First-principles data

We ran OFR2 on MnRu2Sb (space group Fm-3m) and found that its net moment is 1.01 μB per atom.
We ran r2SCAN+SOC on Hf2O3 (space group C2/m) ([010] axis strained uniaxially by +1.5%) and found that its density of states within about 0.2 eV of the Fermi level is 0.344 states/eV per atom.
We ran SOGGA11-X on Cs2NaYbCl6 (space group Fm-3m) (-2.4% biaxial strain in the (001) plane) (remark: 4f levels left out) and found that its calculated band gap is 8.52 eV. As measured, Cs2NaYbCl6 (Fm-3m) has an optical gap of 4.12 eV (nanostructure, UV-vis absorption).
We ran MVS on C16H4Br4N4 (space group P-1) and found that its calculated smallest direct gap is 1.846 eV.
We ran MACE-MPA-0 (machine-learned potential) on TiCo3Al2 (space group P4/mmm) and found that its bulk modulus is 173 GPa.
We ran HSE06 on HoAgRb2F6 (space group P4/mcc) and found that its net moment is 0.40 μB per atom.
When orthorhombic perovskite TiBaO3 is calculated with MACE-MPA-0 (machine-learned potential), the volume is 13.5 Å³ per atom. Measurements on it find a volume of 12.87 Å³/atom (diffraction).
When CrS2 (space group Fmm2) is calculated with rev-vdW-DF2, the energy of formation is -0.83 eV per atom.
When TiMnAgS4 (space group Imma) is calculated with r2SCAN, the energy of formation is -1.02 eV per atom.
When ThCuPO (space group P4/nmm) is calculated with HSE06, the calculated band gap is 0.00 eV.
When MoW2Se6 (space group P-6m2) is calculated with SCAN, the mean electron mass is 0.56 electron masses.
We ran MS-PBEl on AlPt2Pd2 (space group I4/mmm) and found that its density of states within about 0.2 eV of the Fermi level is 0.968 states/eV per atom.
When monoclinic Ga2S3 is calculated with GLLB-SC, the calculated smallest direct gap is 3.427 eV. Experiment gives it a band gap of 3.2 eV.
We ran MS1 on CoAg4 (space group Ibam) (uniaxially strained by +1.5% along [100], zero transverse strain) and found that its net moment is 0.39 μB per atom.
We ran MACE-MPA-0 (machine-learned potential) on BiCdBaNa (space group F-43m) (remark: without LO-TO splitting) and found that its top optical phonon is 114 cm⁻¹.
When SnMgCl6 (space group P312) is calculated with r2SCAN, the mean electron mass is 0.42 electron masses.
When Nb2MoS2Se4 (space group P3m1) is calculated with r2SCAN+rVV10, the volume is 21.4 Å³ per atom.
When Mg2SrSb2O8 (space group R-3) ((0001) biaxial strain, ε = +0.75%) is calculated with PBEsol, the volume is 13.3 Å³ per atom.
When fluorite-type AmO2 is calculated with PBEsol+U, the volume is 13.1 Å³ per atom. As measured, it has a volume of 12.95 Å³/atom (diffraction).
When C10H8Cl2F2N2Pt (space group P-1) (at 1 GPa) is calculated with rVV10 (remark: doubtful), the hole mass (harmonic mean over directions) is 6.593 m_e.
When Ga4PdSc5 (space group P4/mmm) is calculated with vdW-DF2, the density of states within about 0.2 eV of the Fermi level is 0.534 states/eV per atom.
We ran vdW-DF3-opt2 on MgAg2SiS2Se2 (space group C2) and found that its calculated smallest direct gap is 1.117 eV.
When As4SiS8 (space group F-43m) (at 4.5 GPa) is calculated with PBEsol, the mean electron mass is 0.31 electron masses.
We ran WC on Al2Ga2Sc (space group I4/mmm) and found that its density of states within about 0.2 eV of the Fermi level is 0.473 states/eV per atom.
When MnCoZn4 (space group Immm) (on the lattice of MnRuZn4) is calculated with r2SCAN, the density of states within about 0.2 eV of the Fermi level is 0.348 states/eV per atom, the spin polarisation near the Fermi level is -36.60 % and the largest spin moment on one atom is 3.906 μB.
When Rb2Al2PbSn (space group P4mm) (+6.75% shear strain between [110] and [001]) is calculated with PBEsol (remark: doubtful), the density of states within about 0.2 eV of the Fermi level is 0.169 states/eV per atom.
When Ca2MoO4 (space group I4/mmm) is calculated with WC, the density of states within about 0.2 eV of the Fermi level is 0.374 states/eV per atom.
When Ga5CoU (space group P4/mmm) is calculated with r2SCAN+rVV10, the energy of formation is -0.31 eV per atom.
We ran HISS on AlCoRuZr (space group F-43m) (remark: doubtful: the cell isn't fully relaxed) and found that its calculated band gap is 0.97 eV.
We ran r2SCAN on Al4PtRu2 (space group R-3m) and found that its elastic constant C33 is 261.2 GPa, its elastic constant C44 is 55.36 GPa, its Poisson's ratio (Hill average) is 0.322, its longitudinal speed of sound in a polycrystal is 5.794 km/s, its transverse speed of sound in a polycrystal is 2.969 km/s and its elastic Debye temperature is 403.2 K.
We ran PBEsol+DMFT on ZnCu6O8 (space group Fm-3m) and found that its largest lasting moment of a d shell in the paramagnet is 0.380 μB, its largest instantaneous moment of a d shell is 0.881 μB and its mass enhancement of the quasiparticles is 2.873.
When Cd3PbS4 (space group Cm) is calculated with PET-OMAD-S+D3(BJ) (machine-learned potential), the energy of formation is -0.56 eV per atom.